Computed values

Y<sub>2</sub>ScSb<sub>2</sub> (space group No. 127) by r2SCAN+rVV10 => Y local moment 0.13 μ_B, Sc local moment 0.23 μ_B, Sb local moment -0.03 μ_B
Ba<sub>2</sub>PdCu<sub>3</sub>Ge<sub>4</sub> (space group No. 115) by r2SCAN => Ba 5p PDOS per atom integrated over occupied states 6.0, band center ε_5p − E<sub>F</sub> of occupied Ba states -13.17 eV, Pd 4d PDOS per atom integrated over occupied states 9.3, band center ε_4d − E<sub>F</sub> of occupied Pd states -3.41 eV, Cu 3d PDOS per atom integrated over occupied states 9.7, band center ε_3d − E<sub>F</sub> of occupied Cu states -3.13 eV
Rb3MnO3 (space group P21/c) by r2SCAN+U => mean Rb Bader volume 25.7 Å^3, mean Mn Bader volume 12.3 Å^3, mean O Bader volume 17.6 Å^3
La2Ni3RhSi4 (space group P-4m2) by r2SCAN => Rh 4d PDOS per atom integrated over occupied states 8.3, band center ε_4d − E<sub>F</sub> of occupied Rh states -3.23 eV, Si 3p PDOS per atom integrated over occupied states 2.9, band center ε_3p − E<sub>F</sub> of occupied Si states -3.38 eV
Ga<sub>4</sub>SnS<sub>7</sub> (space group No. 31) by r2SCAN shifted to the HSE06 gap => a-axis refractive index at 589 nm 2.49, n<sub>b</sub>(589 nm) 2.46, refractive index along the c axis at 589 nm 2.51
BiAsO<sub>4</sub> (space group No. 31) by r2SCAN => V<sub>zz</sub>(Bi) -17.9 ×10²¹ V/m², asymmetry parameter η of the Bi EFG tensor 0.54, magnitude of the Bi quadrupole coupling constant 183 MHz, highest NQR transition frequency for Bi 29.7 MHz, V<sub>zz</sub>(As) 5.39 ×10²¹ V/m², asymmetry parameter η of the As EFG tensor 0.61
Sc<sub>2</sub>Ge (space group No. 62) by r2SCAN => σ<sub>abs</sub>/V for a small spherical nanoparticle in water at λ = 400–700 nm 15 μm²/μm³, σ<sub>abs</sub>/V for a small spherical nanoparticle in water at λ = 700–1350 nm 5.2 μm²/μm³
Nb12Ga3Ge (space group Pmmm) by r2SCAN => interband contribution to ε<sub>2</sub> at 3 eV 23, interband contribution to ε<sub>2</sub> at 5 eV 9.9
C20H14N6PdS4 (space group P-1) by r2SCAN+rVV10 => V/N 11.4 Å³/atom; vs experiment: volume 12.25 Å³/atom (293 K, diffraction)
YMg4Pt2 (space group P42/mnm) by r2SCAN => hyperbolic window width 0.00 eV, average interband ε₂ between 800 and 2500 nm 39
Hg4Te3S (space group P-4m2) by r2SCAN+rVV10 => solar absorptance α<sub>s</sub> (opaque) 66 %, fraction of daylight transmitted by a 10-nm-thick film 42 %, hyperbolic window width 0.00 eV, average interband ε₂ between 800 and 2500 nm 4.6
Pd<sub>6</sub>Pt<sub>5</sub>Cu (space group No. 65) by r2SCAN => Fermi-level DOS projected onto Pd 4d orbitals (per eV per Pd atom) 1.57, Fermi-level DOS projected onto Pt 5d orbitals (per eV per Pt atom) 1.67, Fermi-level DOS projected onto Cu 3d orbitals (per eV per Cu atom) 0.69
Mg6PdSn2 (space group P-62m) by r2SCAN => elastic constant C<sub>11</sub> 103 GPa, elastic constant C<sub>12</sub> 35.0 GPa, elastic constant C<sub>13</sub> 36.0 GPa, elastic constant C<sub>33</sub> 64.1 GPa, elastic constant C<sub>44</sub> 16.6 GPa
Hf2Fe2Co5 (space group Fmmm) by r2SCAN => Drude plasma frequency 3.14 eV, Fermi velocity v<sub>F</sub> (rms) 2.65 ×10⁵ m/s, resistivity–mean free path product (ρλ) 16.6 ×10⁻¹⁶ Ω m², smallest principal plasma frequency 2.30 eV, ω<sub>p</sub>,max 3.53 eV, ρλ product along the best axis 14.5 ×10⁻¹⁶ Ω m²
ZrPtGe (space group Pnma) by HSE06 => computed E<sub>g</sub> (with SOC) 0.00 eV
C<sub>4</sub>H<sub>8</sub>Br<sub>2</sub>N<sub>4</sub> (space group No. 14) by r2SCAN+rVV10 => average electron effective mass 4.80 m_e
C<sub>5</sub>H<sub>7</sub>N<sub>3</sub>O<sub>3</sub> (space group No. 14) by r2SCAN+rVV10 => C 2p PDOS per atom integrated over occupied states 2.8, normalized first moment of the occupied C 2p projected density of states about the VBM -5.16 eV, H 1s PDOS per atom integrated over occupied states 0.6, normalized first moment of the occupied H 1s projected density of states about the VBM -6.75 eV, O 2p PDOS per atom integrated over occupied states 4.5, normalized first moment of the occupied O 2p projected density of states about the VBM -3.20 eV
C<sub>12</sub>H<sub>12</sub>ClFN<sub>2</sub>O<sub>3</sub> (space group No. 2) by r2SCAN+rVV10 => average electron effective mass 9.90 m_e
BaPd<sub>2</sub>SnSb (space group No. 129) by r2SCAN => Fermi-level DOS projected onto Ba 5d orbitals (per eV per Ba atom) 0.46, Fermi-level DOS projected onto Pd 4d orbitals (per eV per Pd atom) 0.28, Fermi-level DOS projected onto Sn 5s orbitals (per eV per Sn atom) 0.058, Fermi-level DOS projected onto Sn 5p orbitals (per eV per Sn atom) 0.82, Fermi-level DOS projected onto Sb 5s orbitals (per eV per Sb atom) 0.068, Fermi-level DOS projected onto Sb 5p orbitals (per eV per Sb atom) 0.43
C<sub>28</sub>H<sub>28</sub>CoN<sub>2</sub>O<sub>6</sub> (space group No. 2) by r2SCAN+rVV10 => magnetization 0.061 T
YbRu<sub>2</sub>Al<sub>10</sub> (space group No. 63) by r2SCAN => σ<sub>abs</sub>/V for a small spherical nanoparticle in water at λ = 400–700 nm 9.7 μm²/μm³, σ<sub>abs</sub>/V for a small spherical nanoparticle in water at λ = 700–1350 nm 4.0 μm²/μm³
Hf<sub>3</sub>Zr<sub>4</sub>Co<sub>2</sub> (space group No. 12) by r2SCAN => nearest-neighbour Zr–Co distance 2.51 Å, nearest-neighbour Hf–Co distance 2.53 Å, nearest-neighbour Hf–Zr distance 3.18 Å
Hf<sub>2</sub>BC (space group No. 63) by r2SCAN => Drude plasma frequency 4.07 eV, Fermi velocity v<sub>F</sub> (rms) 5.44 ×10⁵ m/s, resistivity–mean free path product (ρλ) 16.7 ×10⁻¹⁶ Ω m², smallest principal plasma frequency 3.23 eV, ω<sub>p</sub>,max 5.09 eV, ρλ product along the best axis 10.9 ×10⁻¹⁶ Ω m²
KAg(NO3)2 (space group C2/c) by r2SCAN => formation energy relative to the convex hull 23 meV atom⁻¹, energy of cohesion 3.69 eV atom⁻¹, density ρ 3.09 g cm⁻³; vs experiment: KAg(NO3)2 (phase not stated): density 3.22 g/cm³
Ca<sub>4</sub>RhZn (space group No. 15) by r2SCAN => nearest-neighbour Ca–Rh distance 2.92 Å, nearest-neighbour Ca–Zn distance 3.17 Å
C4H6HgN8S2 (space group P21/c) by r2SCAN+rVV10 shifted to the HSE06 gap => direct absorption onset at α = 1 μm⁻¹ 3.79 eV, computed optical absorption onset relative to E<sub>g</sub> 0.06 eV, direct absorption onset at α = 10 μm⁻¹ 4.02 eV, optical absorption coefficient for vertical transitions at a wavelength of 589 nm 0.00 per μm, maximum theoretical PV efficiency for a 0.5-micrometer-thick absorber (direct absorption only) 0.3 %
Sr<sub>3</sub>ZnGe<sub>2</sub>O<sub>8</sub> (space group No. 164) by r2SCAN => V/N 13.6 Å³/atom
Ba2NNiPt (space group P4/mmm, No. 123) by r2SCAN => modulus of elasticity in shear 31.2 GPa, Young's modulus of elasticity 81.7 GPa, Poisson's ratio (μ) 0.31, density ρ 7.94 g cm⁻³, bulk modulus under hydrostatic loading 69.4 GPa, A<sub>U</sub> 2.1
chalcopyrite TlCuS<sub>2</sub> by r2SCAN => real part ε<sub>1</sub> of the complex permittivity for 633 nm light 3.4, ε″(633 nm) 8.4
SrRhSn<sub>5</sub> (space group No. 123) by r2SCAN => Rh 4d PDOS per atom integrated over occupied states 8.5, band center ε_4d − E<sub>F</sub> of occupied Rh states -2.81 eV, Sn 5s PDOS per atom integrated over occupied states 1.6, band center ε_5s − E<sub>F</sub> of occupied Sn states -7.19 eV, Sn 5p PDOS per atom integrated over occupied states 2.6, band center ε_5p − E<sub>F</sub> of occupied Sn states -3.13 eV
InNbTe2 (space group P-6m2) by r2SCAN+rVV10 => V<sub>zz</sub>(In) 0.80 ×10²¹ V/m², asymmetry parameter η of the In EFG tensor 0.00, magnitude of the In quadrupole coupling constant 14.9 MHz, highest NQR transition frequency for In 2.48 MHz, V<sub>zz</sub>(Nb) -5.50 ×10²¹ V/m², asymmetry parameter η of the Nb EFG tensor 0.00
Ca<sub>2</sub>Au<sub>6</sub>Al<sub>3</sub> (space group No. 167) by r2SCAN => V<sub>zz</sub>(Ca) 1.05 ×10²¹ V/m², asymmetry parameter η of the Ca EFG tensor 0.00, magnitude of the Ca quadrupole coupling constant 1.03 MHz, highest NQR transition frequency for Ca 0.222 MHz, V<sub>zz</sub>(Al) 1.92 ×10²¹ V/m², asymmetry parameter η of the Al EFG tensor 0.96